DFT results

Task: estimate the r²SCAN result for NbMnGa in P-62m.
Answer: D_calc 7.69 g/cm³, cohesive energy Ec 4.49 eV/atom and DOS(EF) 0.35 per eV per atom

Q: What does HSE06 give for Ba₃Er₄O₉ in R32?
A: The D_calc is 7.69 g/cm³ and the signed distance to the hull of all other phases (positive above) is 9 meV atom⁻¹.

Q: What does PBEsol give for MgB₂C₂ in Pnnm?
A: The PBEsol orientation-averaged coefficient of linear thermal expansion α at 300 K in the full quasiharmonic approximation is 7.8 ppm/°C and the PBEsol percentage of the other modes' thermal expansion cancelled at 300 K by phonons that stiffen on expansion is 0.0 %.

Task: estimate the r²SCAN result for Eu₂GeO₄ in P2₁.
Answer: formation energy -2.6 eV/atom

When H2O (I41/amd) is measured, the volume is 6.20 Å³/atom (diffraction).
Q: What does r2SCAN+rVV10 give for H2O in I41/amd (no spin)?
A: The V/N is 6 Å3/atom.

Task: estimate the r²SCAN result for Li₃CrH₂O₂ in I4/mmm.
Answer: calculated bandgap 2.4 eV

Q: What does DD-r2SCANH give for CaB4O7 in Pmn21?
A: The calculated bandgap is 10.7 eV.

Task: estimate the r²SCAN result for TlCr₂Te₄ in Fd3̄m.
Answer: largest local moment 3.33 Bohr magnetons, magnetization 0.34 T, modulus of the electron spin polarization P(EF) 22 % and energy advantage of parallel spin alignment over the best alternative arrangement 53 meV per magnetic atom

Task: estimate the r2SCAN+rVV10 result for Cs₂AgGaF₆ in Fm3̄m.
Answer: formation energy -2.7 eV/atom

Q: What does r²SCAN give for ScClF₂ in P4/mmm?
A: The V/N is 20 Å3/atom.

Q: What does r²SCAN give for LiRuSi in P4/nmm?
A: The V/N is 17 Å3/atom.

Task: estimate the r2SCAN+rVV10 result for RbBiO3 in Cmcm.
Answer: D_calc 7.13 g/cm³, signed distance to the hull of all other phases (positive above) 23 meV atom⁻¹ and cohesive energy Ec 3.68 eV/atom

Q: What does PBEsol, harmonic give for Li₂CrO₄ in I4̄2d?
A: The lowest zone-centre optic phonon wavenumber calculated with PBEsol (negative when imaginary) is 108 cm⁻¹, the GGA-PBEsol frequency of the top Gamma-point phonon excluding the LO shift is 931 cm⁻¹, the min ωph(q) over cell-doubling q (PBEsol, < 0 if imaginary) is 61 cm⁻¹, the largest imaginary phonon frequency from PBEsol (shown as negative, 0 if none) is 0 cm⁻¹, the ω_max (PBEsol phonons) is 981 cm⁻¹ and the centroid of the PBEsol phonon density of states is 414 cm⁻¹.

Task: estimate the r2SCAN+U result for Ce₄U₃O₁₂ in P3̄m1.
Answer: V/N 15 Å3/atom

In experiments on Tm(OH)3 (P63/m), the density is 6.28 g/cm³.
Task: estimate the optB86b-vdW result for Tm(OH)₃ in Pna2₁.
Answer: D_calc 5.40 g/cm³

Task: estimate the r²SCAN result for MnVSe₂ in Pnnm.
Answer: net spin moment 0.0 μB per atom

Task: estimate the r2SCAN linear response result for CoCl₂ in P4₂/nmc (transition: Néel).
Answer: magnon velocity vm calculated by the linear-response method 9.3 km/s

Task: estimate the PBE result for CsBaNbO₄ in P3̄m1.
Answer: D_calc 4.83 g/cm³, signed distance to the hull of all other phases (positive above) -34 meV atom⁻¹ and cohesive energy Ec 5.76 eV/atom

Q: What does r²SCAN give for RbXeF₅ in Cm?
A: The D_calc is 3.98 g/cm³, the signed distance to the hull of all other phases (positive above) is 6 meV atom⁻¹ and the cohesive energy Ec is 2.15 eV/atom.

Q: What does r2SCAN+U+rVV10 give for LuTiO3 in Pnma?
A: The calculated smallest direct gap is 1.34 eV.

Q: What does r2SCAN+U+rVV10 give for Mg₂Mn₂AsBr₅ in R3̄m?
A: The largest local moment is 4.51 Bohr magnetons, the magnetization is 0.00 T and the energy advantage of parallel spin alignment over the best alternative arrangement is -173 meV per magnetic atom.

Task: estimate the r2SCAN+rVV10 result for Ba₂Si₆P₆S₅ in C2.
Answer: formation energy -0.8 eV/atom

Q: What does r2SCAN+rVV10 give for YCrCl₆ in R3?
A: The D_calc is 2.86 g/cm³ and the cohesive energy Ec is 4.11 eV/atom.

Task: estimate the r2SCAN+U result for LiV3O6 in P1.
Answer: D_calc 4.39 g/cm³ and signed distance to the hull of all other phases (positive above) 46 meV atom⁻¹